Calculated properties

Q: What does LDA give for CuMn2Se4 (Fd-3m) (parallel magnetic moments)?
A: The largest spin moment on one atom is 2.387 μB.

Task: estimate the PBEsol result for Sr2PbTiO6 (P4mm).
Answer: density 6.226 g/cm³, mean distance to the nearest neighbour 2.095 Å, lattice constant a 3.931 Å, lattice constant c 9.083 Å and mean distance from the Pb site to its 6 nearest neighbours 2.217 Å

Experiment gives unstrained ZnSnSb2 (chalcopyrite, I-42d) a band gap of 0.4 eV.
Q: What does HISS give for chalcopyrite ZnSnSb2 (uniaxially strained by +1.6% along [110])?
A: The calculated smallest direct gap is 0.801 eV.

Q: What does vdW-DF2 give for Pt2Co3Ni2Al7 (P2/m) (sheared by +4.5% between the [010] and [100] axes) (remark: doubtful)?
A: The energy relative to the unstrained cell is 7.323 meV/atom and the shear stress is 3.935 GPa.

In the lab, FeGe (P6/mmm) shows an ordered moment of 1.5 μB (B35-type hexagonal kagome (CoSn type), single crystal, for Fe, neutron scattering).
Q: What does r2SCAN-L give for hexagonal FeGe?
A: The density of states within about 0.2 eV of the Fermi level is 0.806 states/eV per atom, the spin polarisation near the Fermi level is -3.54 % and the largest spin moment on one atom is 1.870 μB.

Task: estimate the evGW0@r2SCAN result for Ga6Al2Se5S3 (P3m1) (at 3 GPa).
Answer: calculated band gap 1.67 eV

Task: estimate the r2SCAN+rVV10 result for ordered CrS1.5Se0.5 (P3m1) (biaxial ε∥ = -0.5%, (0001) plane).
Answer: energy relative to the unstrained cell 0.693 meV/atom and mean in-plane stress, positive in tension -1.258 GPa

Q: What does rSCAN give for ordered Ga0.4Al0.6P (Cm)?
A: The volume is 20.5 Å³ per atom.

Task: estimate the HSE06 result for CoCuSn (I4mm) (at 8 GPa).
Answer: density of states within about 0.2 eV of the Fermi level 0.468 states/eV per atom, spin polarisation near the Fermi level -54.54 % and largest spin moment on one atom 1.655 μB

Task: estimate the HSE06 result for CsMg4SbAs2 (P4/mmm).
Answer: bulk modulus 26 GPa

Task: estimate the r2SCAN result for Ga2AlPSe3 (Cm).
Answer: formation energy -0.73 eV per atom

Q: What does HSE06 give for Tl2WBr6 (Fm-3m) ((111) in-plane biaxial strain of -3%, no out-of-plane cell relaxation) (remark: doubtful: the cells may be in different spin or electronic states, so their differences needn't come from the stated change)?
A: The calculated band gap is 0.00 eV.